crystal	space group	system	theory	magnetic moment [Bohr magnetons per atom]	measured
rhombohedral Ga1 Mn2 O6 V1	R3, No. 146	-	PBEsol	1.0	-
cubic Cs2 F6 K1 Ni1	Fm-3m, No. 225	-	TM	0.1	-
monoclinic Co2 Fe2 Pt3	C2/m, No. 12	-	optPBE-vdW	1.4	-
orthorhombic Co2 Pt1	Cmcm, No. 63	parallel (FM) spin order	HISS	1.5	-
FePt	R-3m	-	PBEsol+SOC	1.5	FePt (P4/mmm): net moment = 1.7 μB/atom
trigonal Hf2 S2 Se4 V1	P-3m1, No. 164	+1.6% uniaxial strain parallel to [0001]	v2-sregTM	0.1	-
trigonal S1 Se5 Sn2 V1	P3m1, No. 156	-	LDA	0.1	-
FePtF6	P-31c	spins alternating (0001) planes	LDA	0.0	-
orthorhombic Lu1 O1 P1 V1	Pmma, No. 51	cell parameters taken from LuVAsO	r²SCAN	0.0	-
ZrRuCoGe	P-43m	-	TM	0.3	-
tetragonal C2 Fe1 Y1	P4/nmm, No. 129	-	r²SCAN	0.5	-
Cs2CrF5	P4/mmm	on the lattice of Cs2MoF5	HSE06	0.0	-